First-principles data

Crystal	Space group	System	Theory	Result	experiment
Zn2TeSe	R-3m, No. 166	-	PET-OMat-S (machine-learned potential)	lowest zone-center optical phonon frequency (negative if imaginary) -50.81 cm-1	-
PbSn3Ge4	Amm2	-	SevenNet-0 (machine-learned potential)	lowest zone-center optical phonon frequency (negative if imaginary) 29.10 cm-1	-
strontium boride (SrB6)	Pm-3m, No. 221	-	r²SCAN	lowest zone-center optical phonon frequency (negative if imaginary) 172.2 cm-1	-
alpha-calcium difluoride	-	applied [001]–[110] shear of +4.5%	revPBE	lowest zone-center optical phonon frequency (negative if imaginary) 183.3 cm-1; one-third of the trace of the high-frequency dielectric tensor 2.221; polarization-averaged long-wavelength refractive index 1.490	unstrained CaF2 (Fm-3m): refractive index = 1.43 (mean index); unstrained CaF2 (fluorite, Fm-3m): electronic permittivity = 2.05 (300 K, FT-IR reflectivity and transmittance with Lorentz fit)
K2SnBr3I3	Fmm2	-	PBE	lowest zone-center optical phonon frequency (negative if imaginary) -36.77 cm-1	-
VLiO2	R-3m, No. 166	-1% uniaxial strain parallel to [0001]	PBEsol	lowest zone-center optical phonon frequency (negative if imaginary) 287.5 cm-1	-
Ge3Si	P3m1, No. 156	-1.5% [0001] uniaxial strain, lateral dimensions fixed	PET-MAD-S 1.6 (machine-learned potential)	lowest zone-center optical phonon frequency (negative if imaginary) 70.37 cm-1	-
RhW	P-6m2, No. 187	-	SevenNet-0 (machine-learned potential)	lowest zone-center optical phonon frequency (negative if imaginary) 86.72 cm-1	-
Zr2CN	P4/mmm	-3% uniaxial strain along [001]	LDA	lowest zone-center optical phonon frequency (negative if imaginary) 229.1 cm-1	-
Al2InSb3	P3m1, No. 156	-	r²SCAN	lowest zone-center optical phonon frequency (negative if imaginary) 38.35 cm-1	-
ZnPbSeTe	R3m, No. 160	-	PET-MAD-S 1.6 (machine-learned potential)	lowest zone-center optical phonon frequency (negative if imaginary) 30.68 cm-1	-
SnIn2Ag3	P4/mmm, No. 123	-	MACE-MPA-0 (machine-learned potential)	lowest zone-center optical phonon frequency (negative if imaginary) 21.46 cm-1	-
CdInS2Cl	P2/m	-	MACE-MPA-0 (machine-learned potential)	lowest zone-center optical phonon frequency (negative if imaginary) -28.30 cm-1	-
silicon dicarbide (SiC2)	P-3m1, No. 164	biaxially strained by +0.5% in the (0001) plane	Tersoff (force field)	lowest zone-center optical phonon frequency (negative if imaginary) 267.3 cm-1	-
GeSnO4	Cmmm, No. 65	-	PBE	lowest zone-center optical phonon frequency (negative if imaginary) 119.9 cm-1	-
Pd2CoFe	Pmmm, No. 47	-	EAM (force field)	lowest zone-center optical phonon frequency (negative if imaginary) 93.15 cm-1	-